Calculated properties

formula  space group  system  functional  remark  result  measured
rhombohedral LiAsSe2  R-3m, #166  -  PBE  -  c33 66.94 GPa; c44 23.51 GPa; VRH Poisson's ratio 0.225; v_L (polycrystal) 4.205 km/s; shear sound speed (polycrystalline) 2.506 km/s; elastic-constant Debye temperature T_D 299.1 K  -
orthorhombic magnesium tin tantalum oxide MgSnTa2O8  Amm2, #38  -  PBE  -  calculated lowest direct bandgap 2.378 eV  -
Hg3STe2  P3m1  +0.75% uniaxial strain along [0001]  PBEsol  -  elastic strain energy 0.297 meV per atom; uniaxial stress (tension positive) 0.424 GPa  -
orthorhombic Al3B5N8  Amm2, #38  at p = 4 GPa  r²SCAN+D3(BJ)  -  electron band mass 0.57 mₑ  -
hexagonal neodymium gallium germanide NdGaGe  P-6m2, #187  -  MACE-MPA-0 (machine-learned potential)  not the ground state  ΔH_f -0.71 eV atom⁻¹  -
α-gallium nitride  -  -  PBEsol  without LO-TO splitting  highest optical phonon frequency at Γ 681 1/cm  highest zone-centre phonon 692 cm⁻¹ (300 K, inelastic x-ray scattering)
MgCu2SiSe4  Pmn21  -4.5% uniaxial strain along [100], other dimensions held  PBEsol  -  direction-averaged hole mass m_h (harmonic mean) 0.390 mₑ; elastic strain energy 14.59 meV per atom; uniaxial stress (tension positive) -4.795 GPa  -
rhombohedral ordered PdSe0.75S1.25  R3, #146  (0001) plane strained biaxially by +0.8%  r2SCAN  -  ε_⊥ (normal to the (0001) plane) -0.823 %  -
rhombohedral bismuth telluride  R-3m, #166  (0001) plane strained biaxially by -1.5%  WC  doubtful: the gap is so narrow that the bands may be inverted  electron band mass 0.08 mₑ  unstrained Bi2Te3 (tetradymite, R-3m): electron mass 0.58 m_e (density-of-states)
rock-salt silver fluoride  Fm-3m, #225  (110) plane strained biaxially by +1%  PBE  doubtful  near-Fermi-level density of states (DOS, window half-width ≈ 0.2 eV) 0.178 states/eV per atom  -
tetragonal ordered Ge0.5Si0.5O2  I-4, #82  keeping the SnSiO4 lattice  HSE06@PBE  -  calculated lowest direct bandgap 6.242 eV  -
tetragonal SrHfO3  I4/mcm  -  MACE-MPA-0 (machine-learned potential)  without LO-TO splitting  highest optical phonon frequency at Γ 787 1/cm  -
Pb2SSe  P21/m  -1.2% uniaxial strain along [001]  PBE  doubtful  direction-averaged hole mass m_h (harmonic mean) 0.139 mₑ  -
rock-salt ZrN  Fm-3m  +0.75% uniaxial strain along [001]  rev-vdW-DF2  -  lowest q = 0 optical phonon frequency ν_opt (minus sign if imaginary) 473.6 1/cm  -
cubic molybdenum gallium selenide Mo4GaSe8  F-43m, #216  (001) biaxial strain, ε_∥ = +1.6%, ε_⊥ = 0  PBEsol  doubtful: the smearing may have much effect on the result  spin polarization ratio near the Fermi energy -21.77 %; highest spin magnetic moment among all atomic sites 0.176 μB  -
Na3LiS4  P-3m1  -2.4% biaxial strain in the (0001) plane  LDA  -  direction-averaged hole mass m_h (harmonic mean) 1.330 mₑ; elastic strain energy 6.858 meV per atom; mean in-plane normal stress in the tension-positive convention -2.485 GPa  -
tetragonal intermetallic Fe5Co3Pt2  P4/mmm, #123  keeping the Fe5Co3Ni2 lattice  r2SCAN  -  magnetization M 2.02 μ_B/atom  -
trigonal titanium molybdenum nitride Ti2MoN3  P-3m1, #164  -  SevenNet-0 (machine-learned potential)  without LO-TO splitting  highest optical phonon frequency at Γ 485 1/cm  -
orthorhombic manganese sulfide  Cmc2_1, #36  -  PBEsol  -  a-axis lattice constant 3.815 Å; b 6.418 Å; length of lattice vector c 6.322 Å; calculated density 3.733 g/cm3; average nearest-neighbour interatomic distance 2.315 Å; shortest S–neighbor distance in the first coordination shell 2.315 Å  MnS (halite type, Fm-3m): density 4.076 g/cm³ (X-ray density)
cubic titanium monoselenide  Pm-3m, #221  -  PW91  -  volume per atom 16.5 A^3/atom  TiSe (P63/mmc): volume 17.06 Å³/atom (diffraction)
triclinic NaH2As3O9  P-1, #2  (001) plane strained biaxially by -1%  r²SCAN+rVV10  -  electron band mass 0.51 mₑ  -
trigonal Bi5SbSe2Te7  P3m1, #156  -  r²SCAN+D3(BJ)  doubtful: the gap is so narrow that the bands may be inverted  direction-averaged hole mass m_h (harmonic mean) 0.197 mₑ  -
tetragonal tungsten vanadium oxide WVO4  I-4m2, #119  initialized in the F222 phase  LAK  -  calculated VBM–CBM gap 0.00 eV  -
wurtzite cadmium telluride  -  (0001) plane strained biaxially by +1.6%  HSE06@PBE  -  calculated lowest direct bandgap 1.459 eV  CdTe (P63mc): band gap 1.47 eV (film, UV-Vis absorption)